orthorhombic ZnMn [Pmma] / r²SCAN / volume per atom 14 Å3/atom; vs experiment: ZnMn (Pm-3m): volume 14.47 Å³/atom (diffraction)
orthorhombic CrSiO4 [Pmn2_1] / the learned potential PET-OMATPES, at its own relaxed structure and not DFT's / equilibrium volume predicted by a machine-learned interatomic potential 8.62 Å3/atom / E_f (MLIP energies, MLIP-relaxed geometries) -2.506 eV per atom / MLIP energy above competing phases (MLIP-relaxed structures) 108 meV per atom